{"compound": "Pb5SnS6", "space_group": "C2/m", "method": "LDA", "remark": "doubtful: the gap is so narrow that the bands may be crossed or inverted", "theoretical Eg^dir [eV]": 0.068}
{"compound": "Zr₃S₂Se₄", "space_group": "C2/m, no. 12", "system": "two-dimensional structure, 1 layer", "method": "LDA", "theoretical Eg^dir [eV]": 0.684}
{"compound": "(100) tetragonal perovskite CsSrCl₃ surface", "system": "11.6 Å film", "method": "PBEsol", "theoretical Eg^dir [eV]": 4.741}
{"compound": "Y2LuScO6", "space_group": "P21/c", "system": "(010) surface, 10.9 Å film", "method": "HISS", "theoretical Eg^dir [eV]": 5.540}
{"compound": "RbAuS₂", "space_group": "Cmcm, no. 63", "method": "HSE06", "theoretical Eg^dir [eV]": 2.433}
{"compound": "(100) CaMgSb surface", "space_group": "I4/mmm, no. 139", "system": "4.4 Å film", "method": "HSE06", "theoretical Eg^dir [eV]": 0.558}
{"compound": "Cs₂AgVS₄", "space_group": "Fddd, no. 70", "method": "HISS", "theoretical Eg^dir [eV]": 3.022}
{"compound": "(112̄0) MgHg₂ZnTe₄ surface", "space_group": "R3m, no. 160", "system": "6.8 Å film", "method": "r2SCAN", "theoretical Eg^dir [eV]": 1.597}
{"compound": "(100) In₃Ga₂Sb₅ surface", "space_group": "I4̄m2, no. 119", "system": "6.7 Å film", "method": "HSE06", "theoretical Eg^dir [eV]": 0.706}
{"compound": "(010) AlNbO₄ surface", "space_group": "C2/c, no. 15", "system": "5.0 Å film", "method": "HSE06", "theoretical Eg^dir [eV]": 5.064}
{"compound": "Ca2MgO3", "space_group": "Immm", "system": "(001) surface, 19.5 Å film", "method": "rMS-RPBEl", "theoretical Eg^dir [eV]": 2.192}
{"compound": "(110) PbSe₂ surface", "space_group": "Pa3̄, no. 205", "system": "5.1 Å film", "method": "HSE06", "theoretical Eg^dir [eV]": 1.818}
{"compound": "(001) orthorhombic TlO₄Cl surface", "space_group": "Pnma, no. 62", "system": "7.5 Å film", "method": "HSEsol+SOC", "theoretical Eg^dir [eV]": 5.987}
{"compound": "(010) BaAu₂SnS₄ surface", "space_group": "I222, no. 23", "system": "11.5 Å film", "method": "HSE06", "theoretical Eg^dir [eV]": 2.483}
{"compound": "(100) LaYBC₂ surface", "space_group": "I4mm, no. 107", "system": "7.5 Å film", "method": "r2SCAN", "remark": "doubtful: the gap is so narrow that the bands may be crossed or inverted", "theoretical Eg^dir [eV]": 0.100}
{"compound": "BPSe4", "space_group": "I-4", "method": "HSE06", "theoretical Eg^dir [eV]": 2.614}
{"compound": "Zn₅S₃Se₂", "space_group": "Imm2, no. 44", "method": "HSE06", "theoretical Eg^dir [eV]": 2.881}
{"compound": "GaAl₂Te₃", "space_group": "C2/m, no. 12", "method": "LDA", "theoretical Eg^dir [eV]": 1.280}
{"compound": "(112̄0) delafossite ScCuO₂ surface", "space_group": "R3̄m, no. 166", "system": "8.0 Å film", "method": "HISS", "theoretical Eg^dir [eV]": 4.081, "expt.": "bulk ScCuO2 (3-layer polytype, R-3m): optical gap = 3.88 eV (powder, UV-vis absorption spectra)"}
{"compound": "Pb₄SnSe₂Te₃", "space_group": "I4mm, no. 107", "method": "HSEsol", "theoretical Eg^dir [eV]": 0.429}
{"compound": "CaSn₂S₅", "space_group": "Pmmn, no. 59", "method": "GW (G0W0 from PBEsol)", "theoretical Eg^dir [eV]": 2.326}
{"compound": "(112̄0) SrHSBr surface", "space_group": "P6₃mc, no. 186", "system": "11.7 Å film", "method": "LDA", "theoretical Eg^dir [eV]": 3.457}
{"compound": "(100) Sr₂ZrTiO₆ surface", "space_group": "I4/m, no. 87", "system": "8.4 Å film", "method": "HSE06", "theoretical Eg^dir [eV]": 4.490}
{"compound": "SrCuBi", "space_group": "P63/mmc", "system": "(11-20) surface, 4.6 Å film", "method": "HSE06", "theoretical Eg^dir [eV]": 1.362}